Computed values

crystal & space group & system & method & remark & volume [Å³/atom] & measured \\
\hline
CdZnTi2O6 & R3 & +0.5% biaxial strain in the (0001) plane & DFT (PBEsol) & - & 11 & - \\
pyrochlore Y2Ge2O7 & - & +2.4% uniaxial deformation along [111] & DFT (r2SCAN) & - & 11 & unstrained Y2Ge2O7 (P41212): volume = 13.02 Å³/atom (diffraction) \\
PbFCl-type SrFCl & - & - & PET-OMAD-S (machine-learned potential) & - & 19 & volume = 19.74 Å³/atom (diffraction) \\
GaAl3O6 & Cm, #8 & +1.6% uniaxial deformation along [001] & DFT (PBEsol) & - & 10 & - \\
kieserite-type H2CoSeO5 & - & - & MACE-MPA-0 (machine-learned potential) & - & 11 & - \\
SrFI & P63/mmc, #194 & - & DFT (PBE) & - & 27 & - \\
ZrGeO4 & I-4m2, #119 & - & DFT-LDA & - & 12 & ZrGeO4 (I41/a): volume = 10.41 Å³/atom (diffraction) \\
CuAuGa2Se4 & I-4, #82 & - & DFT (PBEsol) & - & 23 & - \\
TiTaGeSi3 & C2, #5 & at 1.5 gigapascals & DFT (PBE) & - & 15 & - \\
NiAs-type CrAs & P63/mmc, #194 & - & DFT (PBEsol) & - & 15 & CrAs (Pnma): volume = 15.57 Å³/atom (diffraction) \\
HfZr2SiO8 & P-4m2 & - & MACE-MPA-0 (machine-learned potential) & - & 11 & - \\
Hf3W2Si3 & P63/mcm & - & DFT (PBE) & - & 17 & - \\
MgZn2O3 & P3m1, #156 & -1% uniaxial deformation along [1-100] & PET-OMAD-S+D3(BJ) (machine-learned potential) & - & 12 & - \\
anatase HfO2 & - & - & PET-OMat-S (machine-learned potential) & - & 14 & HfO2 (P21/c): volume = 11.53 Å³/atom (diffraction) \\
CsCuCl2 & Cmcm, #63 & - & PET-OMat-S (machine-learned potential) & - & 28 & - \\
HgMnSi & F-43m, #216 & - & SevenNet-l3i5 (machine-learned potential) & not the ground state & 20 & - \\
HfTaZr2Si4 & Pmmm, #47 & - & PET-MAD-S 1.6 (machine-learned potential) & - & 17 & - \\
Nb3Co3SnGeSi2 & Pm, #6 & -1% uniaxial deformation along [100] & PET-OMAD-S (machine-learned potential) & - & 15 & - \\
marcasite-type RuSb2 & Pnnm & - & DFT-LDA & - & 21 & volume = 21.05 Å³/atom (diffraction) \\
Ni3PdSi4 & Pm, #6 & +1.2% uniaxial deformation along [010] & DFT (PBEsol) & - & 13 & - \\
α-Ge3N4 & - & - & PET-OMat-S (machine-learned potential) & - & 13 & - \\
Al2SeS & Pmn21, #31 & - & PET-OMat-S (machine-learned potential) & - & 25 & - \\
AgCu2 & P-3m1, #164 & - & PET-OMAD-S (machine-learned potential) & - & 13 & - \\
Mn2FeCo & P4/mmm, #123 & - & DFT (PBEsol) & - & 11 & - \\